## Rb$_{2}$TlInTe$_{2}$ [Pm]
PET-OMat-S (machine-learned potential) results
G$_{VRH}$: 3.57 GPa
VRH Young's modulus: 9.67 GPa
Γ-point frequency of the computational cell's topmost phonon branch: 114.4 cm⁻¹
isotropic Poisson ratio (VRH): 0.355
v$_{L}$ (polycrystal): 1.845 km/s
transverse acoustic velocity v$_{T}$ in polycrystalline form: 0.876 km/s

## Ta$_{2}$NbCo$_{6}$Ga$_{3}$ [Immm]
MACE-MPA-0 (machine-learned potential) results
G$_{VRH}$: 57.20 GPa
VRH Young's modulus: 158.2 GPa
Γ-point frequency of the computational cell's topmost phonon branch: 239.9 cm⁻¹
alloy formation enthalpy from the Fm$\bar{3}$m parent compounds TaCo$_{2}$Ga and NbCo$_{2}$Ga: -1.796 meV/atom
isotropic Poisson ratio (VRH): 0.383
v$_{L}$ (polycrystal): 5.280 km/s

## LaAgOSe [P4/nmm]
MACE-MPA-0 (machine-learned potential) results
G$_{VRH}$: 31.50 GPa
VRH Young's modulus: 81.92 GPa
C$_{11}$: 134.5 GPa
C$_{12}$: 49.76 GPa
C$_{13}$: 46.90 GPa
C$_{33}$: 80.26 GPa

## Ba$_{3}$SrAsSe$_{2}$I [Pm]
PET-OMat-S+D3(BJ) (machine-learned potential) results
G$_{VRH}$: 19.63 GPa
VRH Young's modulus: 49.43 GPa
Γ-point frequency of the computational cell's topmost phonon branch: 152.5 cm⁻¹
alloy formation enthalpy from the P2/m parent compounds Ba$_{4}$AsSe$_{2}$I and Sr$_{4}$AsSe$_{2}$I: 10.44 meV/atom
isotropic Poisson ratio (VRH): 0.259
v$_{L}$ (polycrystal): 3.521 km/s

## Ge$_{4}$TeSe$_{3}$ [R3m]
PET-OMAD-S (machine-learned potential) results
G$_{VRH}$: 22.46 GPa
VRH Young's modulus: 56.14 GPa
C$_{11}$: 83.29 GPa
C$_{12}$: 24.88 GPa
C$_{13}$: 28.19 GPa
C$_{33}$: 36.02 GPa

## NiWF$_{6}$ [R$\bar{3}$]
LDA results
G$_{VRH}$: 30.29 GPa
VRH Young's modulus: 81.04 GPa
C$_{11}$: 114.9 GPa
C$_{12}$: 54.36 GPa
C$_{13}$: 71.94 GPa
C$_{33}$: 129.0 GPa

## Ti$_{3}$NbSi$_{2}$ [Cmmm]
SevenNet-l3i5 (machine-learned potential) results
G$_{VRH}$: 37.49 GPa
VRH Young's modulus: 103.1 GPa
isotropic Poisson ratio (VRH): 0.375
v$_{L}$ (polycrystal): 6.013 km/s
transverse acoustic velocity v$_{T}$ in polycrystalline form: 2.689 km/s
θ$_{D}$ from elastic constants: 361.3 K

## PbSe [P6$_{3}$/mmc]
PET-OMAD-S (machine-learned potential) results
G$_{VRH}$: 20.66 GPa
VRH Young's modulus: 53.87 GPa
C$_{11}$: 58.27 GPa
C$_{12}$: 33.80 GPa
C$_{13}$: 37.71 GPa
C$_{33}$: 85.80 GPa
lab value: PbSe (Fm-3m): shear modulus = 26.2 GPa (isotropic average of measured elastic constants); PbSe (rock salt, Fm-3m): Young's modulus = 65.2 GPa (ultrasonic sound velocity)

## InAl3AsBi3 [Amm2]
PET-MAD-S 1.6 (machine-learned potential) results
G$_{VRH}$: 24.33 GPa
VRH Young's modulus: 62.16 GPa
isotropic Poisson ratio (VRH): 0.278
v$_{L}$ (polycrystal): 3.641 km/s
transverse acoustic velocity v$_{T}$ in polycrystalline form: 2.020 km/s
θ$_{D}$ from elastic constants: 212.7 K

## Ag2TlInI4 [P2/m]
MACE-MPA-0 (machine-learned potential) results
G$_{VRH}$: 4.46 GPa
VRH Young's modulus: 12.59 GPa
isotropic Poisson ratio (VRH): 0.411
v$_{L}$ (polycrystal): 2.216 km/s
transverse acoustic velocity v$_{T}$ in polycrystalline form: 0.860 km/s
θ$_{D}$ from elastic constants: 88.00 K

## Ta3NbW2Ag2 [Pmm2]
PET-OMat-S (machine-learned potential) results
G$_{VRH}$: 62.76 GPa
VRH Young's modulus: 168.7 GPa
isotropic Poisson ratio (VRH): 0.344
v$_{L}$ (polycrystal): 4.289 km/s
transverse acoustic velocity v$_{T}$ in polycrystalline form: 2.093 km/s
θ$_{D}$ from elastic constants: 268.8 K

## InGa$_{2}$AlSb$_{4}$ [P$\bar{4}$2m]
PBEsol results
G$_{VRH}$: 25.95 GPa
VRH Young's modulus: 66.09 GPa
C$_{11}$: 72.60 GPa
C$_{12}$: 35.98 GPa
C$_{13}$: 36.53 GPa
C$_{33}$: 74.52 GPa